First-principles data

According to SCAN, ordered Sn0.25Ge0.75Te (No. 8) (+2.4% biaxial strain in (001), no Poisson relaxation) (remark: doubtful) has a hole mass (harmonic mean over directions) of 0.125 m_e.
Measurements on AlMo3 (A15, Pm-3n) find a band gap of 0 eV (a metal, no gap). At the TPSS level, AlMo3 (No. 166) shows a theoretical band gap of 0.00 eV.
According to PET-OMat-S (machine-learned potential), a sheet of PbSe (remark: without LO-TO splitting) has a top optical phonon of 164 cm-1.
At the r2SCAN level, a sheet of GeTe shows a theoretical band gap of 1.02 eV.
At the r2SCAN level, La2Sb2TeSe (P21/m) (at 3 GPa) shows a volume of 28.7 Å³/atom.
According to PET-MAD-S 1.6 (machine-learned potential), ordered Hf0.5Zr0.5SiO4 (No. 119) has a volume of 10.9 Å³/atom.
At the PBE level, HfCo4Cd8 (No. 139) shows a net moment of 0.43 μB/atom.
At the HSE06@PBE level, a sheet of GeBi2Te4 shows an ionization energy of 5.31 eV.
At the PBEsol level, TiNb2CN2 (No. 44) (+2.25% [001] uniaxial strain, lateral dimensions fixed) shows a theoretical band gap of 0.00 eV.
According to HSE06@PBE, Na2HCl (No. 166) (+3% biaxial strain in (0001), no Poisson relaxation) has a theoretical band gap of 4.90 eV.
Experimentally, unstrained TiRu (Pm-3m) has a volume of 14.47 Å³/atom (diffraction). At the PBE level, CsCl-type TiRu (+2% [001] uniaxial strain) shows a volume of 14.8 Å³/atom.
In the lab, CdSe (F-43m) shows a density of 5.74 g/cm³ (zincblende, 300 K) and a = 6.06 Å (zincblende, 300 K). According to r2SCAN, cubic CdSe (No. 216) has a density of 5.529 g/cm³, a mean distance to the nearest neighbour of 2.653 Å, a lattice constant a of 6.126 Å and a mean distance from the Se site to its 4 nearest neighbours of 2.653 Å.